DFT results

trigonal Al$_2$CaSiGeO$_8$ in P3 was studied in HSE06 hybrid DFT, where its calculated E$_{gap}$ equals 6.15 eV.
monoclinic Cu$_2$SiS$_3$ in Cc (strained +1.8% in shear between [010] and [100]) was studied in HSE06 hybrid DFT, where its calculated E$_{gap}$ equals 2.51 eV. As measured, unstrained Cu2SiS3 (Cc) has a band gap of 2.56 eV (powder).
GaBiTeSe in Cm was studied in DFT (PBEsol), where its calculated E$_{gap}$ equals 0.00 eV.
Within HSE06+D3(BJ), monoclinic Sb$_2$S$_3$ (antimony trisulfide) in P2$_1$/c (biaxial ε$_∥$ = +1.6%, (010) plane) is found to have a calculated E$_{gap}$ of 2.38 eV. When unstrained Sb2S3 (antimonite, Pnma) is measured, the band gap is 1.7 eV.
Within r²SCAN+rVV10, rhombohedral Al$_3$CoTa$_2$ in R$\bar{3}$m is found to have a calculated E$_{gap}$ of 0.00 eV.
Within DFT (PBEsol), orthorhombic Ag$_3$LaSi$_2$ in Cmmm (lattice parameters set to LaAg$_3$Al$_2$ values) is found to have a calculated E$_{gap}$ of 0.00 eV.
orthorhombic WV in Cmmm was studied in HSE06 hybrid DFT, where its calculated E$_{gap}$ equals 0.00 eV.
Within HSE06 hybrid DFT, In3TeSeS in P3m1 is found to have a calculated E$_{gap}$ of 0.00 eV.
Within r²SCAN-L, rhombohedral ordered ZnSe$_{0.4}$Te$_{0.6}$ in R3m is found to have a calculated E$_{gap}$ of 0.92 eV.
Within HSE12, K2Li2TiSe4 in C2/m is found to have a calculated E$_{gap}$ of 1.37 eV.
Co5Si in P2/m was studied in PBEsol+DMFT, where its calculated E$_{gap}$ equals 0.00 eV.
tetragonal Ni$_2$EuSi$_2$ in I4/mmm was studied in DFT (PBEsol), where its calculated E$_{gap}$ equals 0.00 eV.
Within HISS, rhombohedral CuCdBa$_2$ in R3m is found to have a calculated E$_{gap}$ of 0.00 eV.
Within LAK, K4CdAs2 in R-3m is found to have a calculated E$_{gap}$ of 0.99 eV.
Within HISS, trigonal Nb$_5$Ta$_4$ in P$\bar{3}$m1 (lattice parameters set to Ta$_4$W$_5$ values) is found to have a calculated E$_{gap}$ of 0.00 eV.
Within HSE06 hybrid DFT, orthorhombic Pt$_2$Re in Cmcm is found to have a calculated E$_{gap}$ of 0.00 eV.
Within HISS, orthorhombic P$_2$Se$_5$ (phosphorus pentaselenide) in Fdd2 is found to have a calculated E$_{gap}$ of 2.52 eV.
Mg3ZnO4 in C2/m was studied in HSEsol, where its calculated E$_{gap}$ equals 5.04 eV.
monoclinic Au$_3$Pt in C2/m (+2.4% biaxial strain parallel to (001), zero out-of-plane strain) was studied in SG4, where its calculated E$_{gap}$ equals 0.00 eV.
SrWO4 in P2/c was studied in HSE06 hybrid DFT, where its calculated E$_{gap}$ equals 4.80 eV.
rhombohedral Al$_4$TiIr$_2$ in R$\bar{3}$m was studied in DFT-LDA, where its calculated E$_{gap}$ equals 0.00 eV.
monoclinic Pd$_3$TiSc$_2$ in P2/m was studied in HSE06 hybrid DFT, where its calculated E$_{gap}$ equals 0.00 eV.
trigonal PtZrHfS$_6$ in P3m1 was studied in rVV10, where its calculated E$_{gap}$ equals 0.57 eV.
trigonal Bi$_2$SrO$_6$ in P$\bar{3}$1m was studied in HSE06 hybrid DFT, where its calculated E$_{gap}$ equals 2.70 eV. Measurements on Bi2SrO6 (P-31m) find an optical gap of 2.0 eV (diffuse reflectance).